LAK gives a neutral Na-on-Ga antisite in Na3GaI4 (space group I4/mmm) (32-atom cell, from the pure elements) (remark: doubtful: it includes the strain energy of another functional's geometry) a formation energy E_f of -2.2 eV.
CHGNet 0.3.0 (machine-learned potential) gives UAs2 (uranium diarsenide) (space group Pnma) a volume of 21 Å^3/atom. As measured, UAs2 (P4/nmm) has a volume of 21.15 Å³/atom (diffraction).
MACE-MPA-0 (machine-learned potential) predicts that CoPt5Cu4 (space group P4/mmm) has a G_VRH of 72.72 GPa, an E_VRH of 193.1 GPa, a c11 of 320.8 GPa, a c12 of 90.42 GPa, a c13 of 159.1 GPa and a c33 of 224.9 GPa.
DSH gives La4HfTi2O12 (space group R-3) a calculated VBM–CBM gap of 6.0 eV.
DFT-PBEsol gives a (111)-oriented film of Y2FeGa6 (about 15 Å thick (on the ordered crystal's own axes), with In for the outermost Ga) a work function Φ of 4.3 eV.
BEEF-vdW predicts that IrNiCuAl (space group F-43m) has a calculated VBM–CBM gap of 0.0 eV.
DFT-r2SCAN gives Ti substituting for V in VMo2CrN4 (space group P3m1) (1 in 4) a density of states within about 0.4 eV of the Fermi energy of 0.392 states/eV per atom, a spin polarization near EF of 6.07 %, a net spin magnetization integrated over the cell of 5.617 μB and a largest single-site spin moment (m_max) of 2.149 μB.
DFT-PBEsol gives a (100)-oriented film of Ti2Pt (about 8 Å thick, with Ag for the outermost Pt) an average nearest-neighbour interatomic distance of 2.694 Å, a thickness between the outermost atoms of 6.588 Å and a substituent–host nearest-neighbor distance in the film of 2.795 Å.
r2SCAN+SOC gives a neutral interstitial C atom in MgTi2Pt2 (space group P4/mbm) (30-atom cell) a density of states within about 0.4 eV of the Fermi energy of 0.569 states/eV per atom.
PET-OMat-S (machine-learned potential) predicts that In4Au8Bi3Sb (space group Fmm2) has an isotropic aggregate VS of 1.111 km s⁻¹ and a Debye temperature from elastic constants of 128.5 K.
DFT-PBEsol predicts that substitutional P on the N site (site 2 of 4) in ZrTi2N3 (space group P-3m1) (1 in 24) has a density of states within about 0.4 eV of the Fermi energy of 0.378 states/eV per atom.
HISS gives a neutral Cl vacancy (next to 1 Mg and 2 Mn) in a sheet of Mg2MnCl6 (27-atom cell) a CBM depth below vacuum of 3.1 eV.